{"formula": "rock-salt stannous sulfide", "observed": "SnS (Pnma): bulk modulus 38.68 GPa (polycrystal, 97% dense, ultrasonic speeds)", "xc": "DFT (PBEsol)", "bulk modulus [GPa]": 60}
{"formula": "silicon monophosphide (SiP)", "sg": "P-3m1", "observed": "SiP (Cmc21): volume 20.64 Å³/atom (293 K, diffraction)", "xc": "rev-vdW-DF2", "volume [Å³ per atom]": 20.5}
{"formula": "Pt7Co", "sg": "Fm-3m", "xc": "HSE06 hybrid DFT", "remark": "doubtful", "net moment [μB per atom]": 0.62}
{"formula": "AlTa2HfC3", "sg": "R3m", "xc": "DFT (PBEsol)", "volume [Å³ per atom]": 12.3}
{"formula": "perovskite thallium manganese trifluoride", "case": "+1% [001] uniaxial strain", "xc": "DFT (PBEsol)", "remark": "doubtful", "hole mass (harmonic mean over directions) [m_e]": 2.883}
{"formula": "VHfS4", "sg": "P-3m1", "xc": "rVV10", "lattice constant a [Å]": 3.509, "lattice constant c [Å]": 11.46, "density [g/cm³]": 4.859, "mean distance to the nearest neighbour [Å]": 2.485}
{"formula": "RbAuC2", "sg": "P42/mmc", "xc": "r2SCAN meta-GGA", "remark": "doubtful", "hole mass (harmonic mean over directions) [m_e]": 0.700}
{"formula": "Fe3Ti13", "sg": "Amm2", "xc": "vdW-DF2", "remark": "doubtful: the cells may differ in a second way, such as a distortion that only some of them made, so their differences needn't come from the stated change", "density of states within about 0.4 eV of the Fermi level [states/eV per atom]": 1.225}